Benchmark for stannite-type Cu2HgSnSe4

### Volume
| source | value | notes |
|---|---|---|
| PET-OMat-S (machine-learned potential) | 25.49 Å³/atom | calculated |
| SevenNet-0 (machine-learned potential) | 25.53 Å³/atom | calculated |
| SG4 | 24.13 Å³/atom | calculated |
| DFT-PBE | 25.63 Å³/atom | calculated |
| SOGGA | 23.89 Å³/atom | calculated |
| rSCAN | 24.7 Å³/atom | calculated |
| DFT (LDA) | 23.59 Å³/atom | calculated |
| HSE12 | 24.8 Å³/atom | calculated |
| vdW-DF-C09 | 24.56 Å³/atom | calculated |
| AM05 | 25.07 Å³/atom | calculated |
| DFT-PBEsol | 24.22 Å³/atom | calculated |
| PET-OMAD-S (machine-learned potential) | 24.11 Å³/atom | calculated |
| DFT-r2SCAN | 24.68 Å³/atom | calculated |
| DFT-HSE06 | 24.91 Å³/atom | calculated |
| measured | 24.25 Å³/atom | diffraction |

### Lattice constant a
| source | value | notes |
|---|---|---|
| DFT-r2SCAN | 5.864 Å | calculated |
| DFT-PBE | 5.941 Å | calculated |
| DFT-PBEsol | 5.824 Å | calculated |
| measured | 5.818 Å | stannite, 300 K |

### Melting point
| source | value | notes |
|---|---|---|
| DFT-PBEsol | 704.4 K | calculated |
| measured | 708 °C, or 981 K | tetragonal, congruent |
| measured | 697 °C, or 970 K | congruent |
| measured | 712 °C, or 985 K | tetragonal |
| measured | 983 K | - |